DFT results

FeB-type SiTi (210), Si termination above Ti by r2SCAN => vacuum work function 4.43 eV
F2Pd (space group P21/c, #14) by r2SCAN+rVV10 => mean atomic volume 13.9 Å³/atom [experimental value: F2Pd (P42/mnm): volume 13.64 Å³/atom (diffraction)]
Ga10La2Ni (116) (space group I4/mmm, #139), Ga termination above 3 Ga by r2SCAN => outward relaxation of surface Ga atoms relative to the slab center 0.00 angstrom
Ga2O6Sr3 (001) (space group I4/mmm, #139), O termination above Sr, from the bulk band edges by HSE06 => electron affinity 2.22 eV
Cd0.625Pb0.375S (space group P63/mmc, #194), random alloy by r2SCAN+rVV10 (remark: The cell didn't keep the structure that is given, since the atoms of one kind of site moved 0.66 Å together, its atoms lie 0.49 Å (rms) from their sites and it was strained by 34%, so its values are those of a distorted form) => heat of formation -0.70 eV per atom
AgCoO4P (100) (space group P-1, #2), O termination above O and AgP by r2SCAN+U => site-projected magnetic moment of the outermost Co atoms 2.57 Bohr magnetons
Ag2CrO6P (20-1) (space group C2/m, #12), 2 Ag termination above O, from the bulk band edges by r2SCAN => VBM depth below vacuum 6.40 eV
SSeSi (space group P21/c, #14) by r2SCAN+rVV10 => nearest-neighbour Si–S distance 2.14 angstrom, nearest-neighbour Si–Se distance 2.27 angstrom